Simulation summary

Sb$_{2}$CrO$_{2}$Te$_{3}$ [I4/mmm] by HSE06 hybrid DFT => density of states within about 0.2 eV of the Fermi energy 0.397 states/eV per atom, spin polarisation of the electronic states near the Fermi level 3.82 %, largest local magnetic moment (spin contribution) 3.573 μ_B
Fe$_{5}$Al$_{3}$ [Im$\bar{3}$m] by DFT (PBEsol) => E$_{f}$ -0.27 eV per atom
orthorhombic copper germanium selenide by PET-OMat-S (machine-learned potential) => mean atomic volume 22.3 Å³/atom; vs observed: Cu2GeSe3 (Cc): volume = 21.48 Å³/atom (293 K, diffraction)
YScInN$_{3}$ [P3m1], -1% (0001) biaxial strain by SCAN => theoretical lowest direct bandgap 2.330 eV
WZr$_{3}$C$_{4}$ [Amm2] by r2SCAN meta-GGA => theoretical band gap 0.00 eV
NbWSSe3 [P3m1] by rev-vdW-DF2 => mean atomic volume 20.8 Å³/atom
PdNi2InSb [P3m1], at 2.5 GPa by HSE06 hybrid DFT => theoretical band gap 0.00 eV
TiNbAu [P4/nmm], under uniaxial strain of +1.6% in the [100] direction by MACE-MPA-0 (machine-learned potential) => mean atomic volume 17.5 Å³/atom
Hf$_{4}$PtPd [P4/mmm] by SOGGA => mean atomic volume 18.6 Å³/atom
SrPd$_{2}$GeP [I4mm] by BEEF-vdW => density of states within about 0.2 eV of the Fermi energy 0.446 states/eV per atom
Hf3ScP4 [P3m1] by DFT (PBEsol) => K$_{0}$ 140 GPa
Rb$_{5}$NaS$_{2}$Te [P4/mmm] by DFT (PBEsol) => average ε$_{∞}$ 3.052, isotropically averaged refractive index n(λ → ∞) 1.747
NaLi$_{2}$VS$_{2}$Se$_{2}$ [Cmm2] by r2SCAN meta-GGA => average ε$_{∞}$ 2.959, isotropically averaged refractive index n(λ → ∞) 1.720
Mo$_{2}$InC [P$\bar{6}$m2] by SCAN => mean atomic volume 14.3 Å³/atom
BaAsO3 [Fm-3m] by HSE06 hybrid DFT (remark: doubtful: two programs disagree under PBEsol) => theoretical band gap 1.41 eV
VRu3 [P63/mmc] by MS-B86bl => density of states within about 0.2 eV of the Fermi energy 1.353 states/eV per atom